Calculated properties

crystal	space group	system	measured	theory	remark	result
NbPdSi	Pnma, no. 62	(001) surface, 3.7 Å film	-	DFT-PBEsol	-	surface energy per unit area 2.4 J m-2
Na3BN2	P2_1/c, no. 14	-	-	DFT-PBEsol	-	calculated largest energy gap near the Fermi level 1.591 eV; calculated highest occupied to lowest unoccupied eigenvalue gap 1.591 eV
Sn2GeZnO4	Pm, no. 6	-	-	SevenNet-0 (machine-learned potential)	doubtful: it includes the strain energy of another functional's geometry	formation energy per atom -1.2 eV/atom
Ti3Se4Te2	P-3m1	-	-	PBE+D3(BJ)	-	a-axis lattice constant 3.542 Å; c-axis lattice parameter 18.20 Å
As4S3Se3	Cm, no. 8	two-dimensional (2D) nanosheet, 1 layer	-	HSE06@PBE	-	IP 5.6 eV
CoCu	P-3m1, no. 164	-	-	MEAM (force field)	-	shear modulus (VRH average) 65.35 GPa; VRH Young's modulus 174.5 GPa; c11 285.4 GPa; c12 135.8 GPa; c13 119.8 GPa; c33 270.9 GPa
CdZn5S5Se	P3m1, no. 156	V_S⁰ center (site 5 of 5), 36-atom cell, from the pure elements	-	PET-OMat-S (machine-learned potential)	-	ΔEf 1.9 eV
W2S3Te	Pmc2_1, no. 26	-	-	r2SCAN+rVV10	-	hole conductivity effective mass (directional harmonic mean) 0.865 mₑ
silicon(IV) oxide	C222_1, no. 20	(110) surface, 8.8 Å film	SiO2 (amorphous): ionisation energy 9.4 eV	DFT-PBE	-	IP 7.1 eV
Bi3SbTe6	-	V_Te⁰ center (site 1 of 6) in a sheet, 20-atom cell	-	DFT (LDA)	-	calculated largest energy gap near the Fermi level 0.476 eV; calculated highest occupied to lowest unoccupied eigenvalue gap 0.476 eV
O3-NaRhO2	R-3m, no. 166	Ru_Rh center, under +0.75% of biaxial strain in the (0001) plane, 1 in 7	undoped NaRhO2 (R-3m): band gap 1.8 eV (298 K, UV-vis diffuse reflectance)	DFT-PBEsol	-	calculated largest energy gap near the Fermi level 0.660 eV; calculated highest occupied to lowest unoccupied eigenvalue gap 0.124 eV
HfTiN	Cmmm, no. 65	(010) surface, 3.7 Å film	-	AM05	-	density of states N(E) averaged over approximately EF ± 0.2 eV 0.972 states/eV per atom